MoS4Sn (No. 8), ε_biax = +4.5% in the (100) plane, all other strains zero / r2SCAN+rVV10 / lowest Γ-point phonon frequency excluding acoustic modes (imaginary reported as negative): 55.94 1/cm
Ag2CS3 (No. 11) / DFT-PBEsol / shear modulus (VRH average): 11.05 GPa / Young's modulus (Voigt–Reuss–Hill average): 29.58 GPa / frequency of the highest optical mode at Γ in the computed cell: 913.7 1/cm / VRH Poisson's ratio: 0.338 / polycrystalline longitudinal sound velocity: 3.179 km s⁻¹ / polycrystalline transverse sound velocity: 1.571 km s⁻¹
ClFeNaO6 (No. 149) / AM05 / atomic volume: 11.3 Å3/atom
cubic strontium titanium oxide, [110]–[001] shear strain: +3.38% / RS-DDH / calculated band gap: 3.37 eV; vs lab value: unstrained SrTiO3 (perovskite, Pm-3m): band gap = 3.25 eV (ellipsometry)
C2N3Ti5 (No. 187) / DFT-HSE06 / DOS within ~0.2 eV of E_F: 0.381 states/eV per atom
GeSi2Sn (No. 9), +1% axial strain in the [001] direction / DFT-HSE06 / longest Ge–neighbour distance in the first coordination sphere: 2.644 angstrom / mean strain normal to the load axis: -0.202 %
cubic manganese hexafluorozirconate / DFT-r2SCAN / maximum local spin moment: 4.444 Bohr magnetons
AlB2-type BaGa2 (No. 191) / PET-OMat-S (machine-learned potential) / atomic volume: 29.5 Å3/atom